First-principles data

SnGe$_{2}$ (space group C2/m, monoclinic) by GFN1-xTB (tight binding) -> average volume per atom 26.7 A^3/atom
Zr$_{3}$Ti$_{2}$N$_{5}$ (space group R-3m, rhombohedral) by PET-OMAD-S (machine-learned potential) -> average volume per atom 10.8 A^3/atom
VCuO4 (space group Imma), +3% uniaxial strain along [001] by LDA -> average volume per atom 10.3 A^3/atom
Ni$_{2}$PBr (space group P3m1, trigonal) by GGA-PBE -> average volume per atom 18.2 A^3/atom
AgCo (space group Amm2, orthorhombic) by EAM (force field) -> average volume per atom 14.3 A^3/atom
In2Ga3AlAs6 (space group P1), +2.4% biaxial strain in the (001) plane by GGA-PBEsol (remark: doubtful: it relaxed to a cell whose proportions differ from the given one's by over 8%) -> average volume per atom 25.3 A^3/atom
FeSb3 (space group Im-3), -0.8% uniaxial strain along [111] by MACE-MPA-0 (machine-learned potential) -> average volume per atom 23.7 A^3/atom
caesium silver indium chloride double perovskite by PBE+D3(BJ) -> average volume per atom 29.2 A^3/atom [experimental value: volume = 28.68 Å³/atom (213 K, diffraction)]
GeSb$_{2}$S$_{4}$ (space group R3m, rhombohedral), uniaxial strain ε = -1% along [0001] by r2SCAN+rVV10 -> average volume per atom 23.1 A^3/atom
titanium(IV) oxide (space group Pca2$_{1}$, orthorhombic), at 10 GPa by PET-MAD-S 1.6 (machine-learned potential) -> average volume per atom 9.0 A^3/atom [experimental value: TiO2 (P42/mnm) at ambient pressure: volume = 10.41 Å³/atom (diffraction)]
La3ReO8 (space group Cmcm) by GGA-PBEsol -> average volume per atom 13.8 A^3/atom [experimental value: La3ReO8 (P21/m): volume = 13.90 Å³/atom (diffraction)]
Ti$_{3}$ZrO$_{8}$ (space group P2/m, monoclinic), biaxial ε$_{∥}$ = -1%, (010) plane by r²SCAN -> average volume per atom 10.9 A^3/atom
SnGe$_{3}$SeTe$_{3}$ (space group Cm, monoclinic) by SevenNet-0 (machine-learned potential) -> average volume per atom 28.6 A^3/atom
Co2PtNiSi4 (space group Pm), -1.5% biaxial strain in the (001) plane by PET-OMat-S (machine-learned potential) -> average volume per atom 12.6 A^3/atom
Ti$_{2}$PbBaO$_{6}$ (space group P4/mmm, tetragonal) by CHGNet 0.3.0 (machine-learned potential) -> average volume per atom 12.8 A^3/atom
ZnPt$_{3}$Mg$_{2}$ (space group R-3m, rhombohedral) by GGA-PBE -> average volume per atom 16.9 A^3/atom
SnMgO$_{2}$ (space group P4mm, tetragonal) by vdW-DF-cx -> average volume per atom 17.5 A^3/atom
AlGa$_{5}$P$_{6}$ (space group P3m1, trigonal), biaxial ε$_{∥}$ = -1%, (0001) plane by PET-OMat-S (machine-learned potential) -> average volume per atom 20.6 A^3/atom
CoBe$_{5}$O$_{6}$ (space group Cm, monoclinic) by LDA (remark: not the ground state) -> average volume per atom 7.3 A^3/atom
Sn2S3Se (space group P3m1), -1% biaxial strain in the (0001) plane by PBE+D3(BJ) -> average volume per atom 22.9 A^3/atom
TiBa$_{3}$O$_{5}$ (space group I4/mcm, tetragonal) by LDA (remark: doubtful) -> average volume per atom 16.5 A^3/atom
VAl (space group P-6m2, hexagonal), biaxial ε$_{∥}$ = +1.5%, (0001) plane by GGA-PBEsol -> average volume per atom 14.5 A^3/atom
AlGa$_{4}$As$_{5}$ (space group I-4, tetragonal) by PET-OMat-S (machine-learned potential) -> average volume per atom 23.8 A^3/atom
niobium(II) oxide (space group Pm-3m, cubic) by GGA-PBE -> average volume per atom 12.6 A^3/atom [experimental value: volume = 12.44 Å³/atom (diffraction)]